{"compound": "orthoferrite SmFeO3", "space_group": "Pnma", "lab value": "a = 5.592, b = 7.708, c = 5.399 Å (296 K, diffraction, on the paper's own axes)", "method": "B3LYP", "a-axis lattice constant [Å]": 5.681, "b-axis length [Å]": 7.763, "unit-cell parameter c [Å]": 5.422}
{"compound": "aluminum arsenide (AlAs)", "lab value": "a = 5.66 Å (zincblende, 291 K)", "method": "SCAN", "a-axis lattice constant [Å]": 5.670}